Calculated properties

Task: estimate the DFT (PBEsol) result for GaInCu<sub>2</sub>O<sub>4</sub> (space group P-3m1) (-1.2% uniaxial deformation along [1-100]).
Answer: minimum optical phonon frequency ω<sub>min</sub> at the Γ point (imaginary modes negative) 41.28 cm-1

Task: estimate the DFT (PBE) result for Zn2SeS (space group P-4m2).
Answer: minimum optical phonon frequency ω<sub>min</sub> at the Γ point (imaginary modes negative) 66.94 cm-1

Task: estimate the SevenNet-0 (machine-learned potential) result for Ni<sub>2</sub>Pd<sub>2</sub>GeSi<sub>3</sub> (space group Pm) (remark: doubtful: it relaxed to a cell whose proportions differ from the given one's by over 8%).
Answer: minimum optical phonon frequency ω<sub>min</sub> at the Γ point (imaginary modes negative) 83.99 cm-1

Q: What does MACE-MPA-0+D3(BJ) (machine-learned potential) give for Mg<sub>2</sub>AsCl (space group P3m1) ((0001) biaxial strain, ε = -2.4%)?
A: The minimum optical phonon frequency ω<sub>min</sub> at the Γ point (imaginary modes negative) is 85.33 cm-1.

Task: estimate the rVV10 result for WTe<sub>3</sub>O<sub>12</sub> (space group Pmm2).
Answer: minimum optical phonon frequency ω<sub>min</sub> at the Γ point (imaginary modes negative) -54.55 cm-1

Task: estimate the WC result for α-LiAlO2 (space group R-3m) (+1% biaxial strain in the (0001) plane).
Answer: minimum optical phonon frequency ω<sub>min</sub> at the Γ point (imaginary modes negative) 248.8 cm-1

Q: What does SevenNet-0 (machine-learned potential) give for AlIn<sub>2</sub>As<sub>2</sub>Sb (space group P3m1) (6 GPa)?
A: The minimum optical phonon frequency ω<sub>min</sub> at the Γ point (imaginary modes negative) is 26.79 cm-1.

Task: estimate the GFN1-xTB (tight binding) result for GaB3N2P2 (space group Imm2) (+0.8% biaxial strain in the (010) plane).
Answer: minimum optical phonon frequency ω<sub>min</sub> at the Γ point (imaginary modes negative) -77.54 cm-1

Task: estimate the PET-MAD-S 1.6+D3(BJ) (machine-learned potential) result for a freestanding sheet of CdPSe<sub>3</sub> (in-plane strain: +4%, biaxial).
Answer: minimum optical phonon frequency ω<sub>min</sub> at the Γ point (imaginary modes negative) 26.31 cm-1

Q: What does PET-MAD-S 1.6 (machine-learned potential) give for Cu<sub>2</sub>Zn (space group I4/mmm) ((001) biaxial strain, ε = +1%)?
A: The minimum optical phonon frequency ω<sub>min</sub> at the Γ point (imaginary modes negative) is 191.8 cm-1.

Task: estimate the DFT (PBEsol) result for ScGaCu<sub>2</sub>O<sub>4</sub> (space group P-3m1) (in the Cu<sub>2</sub>GaAlO<sub>4</sub> lattice).
Answer: minimum optical phonon frequency ω<sub>min</sub> at the Γ point (imaginary modes negative) 21.39 cm-1 and orientationally averaged electronic relative permittivity ε<sub>r</sub>,∞ 6.545

Task: estimate the PBE+D3(BJ) result for ZnSnO<sub>2</sub> (space group P2<sub>1</sub>/m).
Answer: minimum optical phonon frequency ω<sub>min</sub> at the Γ point (imaginary modes negative) 64.58 cm-1

Q: What does DFT (PBE) give for LiNaClBr (space group R3m)?
A: The minimum optical phonon frequency ω<sub>min</sub> at the Γ point (imaginary modes negative) is 78.76 cm-1, the orientationally averaged electronic relative permittivity ε<sub>r</sub>,∞ is 2.900, the n<sub>avg</sub> (long-wavelength limit, mean over directions) is 1.703 and the extraordinary minus ordinary refractive index is -0.009.

Task: estimate the DFT (PBE) result for HfGeO4 (space group I41/a) (+0.75% uniaxial strain along [110]).
Answer: minimum optical phonon frequency ω<sub>min</sub> at the Γ point (imaginary modes negative) 132.3 cm-1

Q: What does PET-OMAD-S (machine-learned potential) give for NbTa<sub>3</sub>C<sub>3</sub>Si (space group Immm)?
A: The minimum optical phonon frequency ω<sub>min</sub> at the Γ point (imaginary modes negative) is 39.51 cm-1.

Task: estimate the MACE-MPA-0 (machine-learned potential) result for Sn<sub>2</sub>SrAs<sub>2</sub> (space group R-3m) ((0001) biaxial strain, ε = +1.6%).
Answer: minimum optical phonon frequency ω<sub>min</sub> at the Γ point (imaginary modes negative) 53.76 cm-1

Q: What does DFT (PBEsol) give for Al<sub>4</sub>AsSb<sub>3</sub> (space group I-42m) ((001) biaxial strain, ε = +2.4%)?
A: The minimum optical phonon frequency ω<sub>min</sub> at the Γ point (imaginary modes negative) is 69.19 cm-1.

Q: What does DFT (PBE) give for PtRuNa<sub>4</sub>Sb<sub>4</sub> (space group C2/m)?
A: The minimum optical phonon frequency ω<sub>min</sub> at the Γ point (imaginary modes negative) is 38.14 cm-1.

Task: estimate the MACE-MPA-0 (machine-learned potential) result for NbMnCoAl (space group F-43m) (-0.5% biaxial strain in the (001) plane).
Answer: minimum optical phonon frequency ω<sub>min</sub> at the Γ point (imaginary modes negative) 212.5 cm-1

Task: estimate the DFT (PBEsol) result for TiO<sub>2</sub> (space group Fd-3m).
Answer: minimum optical phonon frequency ω<sub>min</sub> at the Γ point (imaginary modes negative) 39.21 cm-1, orientationally averaged electronic relative permittivity ε<sub>r</sub>,∞ 3.208, n<sub>avg</sub> (long-wavelength limit, mean over directions) 1.791 and extraordinary minus ordinary refractive index 0.000
Experiment gives TiO2 (P42/mnm) an electronic permittivity of 6.34 (average over crystal directions). Experiment gives TiO2 (orthorhombic) a refractive index of 2.586 (293 K). Experiment gives TiO2 (rutile, P42/mnm) a size of the birefringence of 0.287 (mean value).

Q: What does DFT (PBE) give for wurtzite GaN (space group P6<sub>3</sub>mc)?
A: The minimum optical phonon frequency ω<sub>min</sub> at the Γ point (imaginary modes negative) is 137.5 cm-1.

Task: estimate the GFN1-xTB (tight binding) result for SnGe (space group I-4m2).
Answer: minimum optical phonon frequency ω<sub>min</sub> at the Γ point (imaginary modes negative) 20.54 cm-1

Task: estimate the DFT (PBE) result for rock-salt TiN (space group Fm-3m) ((001) biaxial strain, ε = +3.6%).
Answer: minimum optical phonon frequency ω<sub>min</sub> at the Γ point (imaginary modes negative) 397.7 cm-1

Task: estimate the r2SCAN meta-GGA result for PbMg<sub>2</sub> (space group Fm-3m) (+3% uniaxial deformation along [001]).
Answer: minimum optical phonon frequency ω<sub>min</sub> at the Γ point (imaginary modes negative) 170.3 cm-1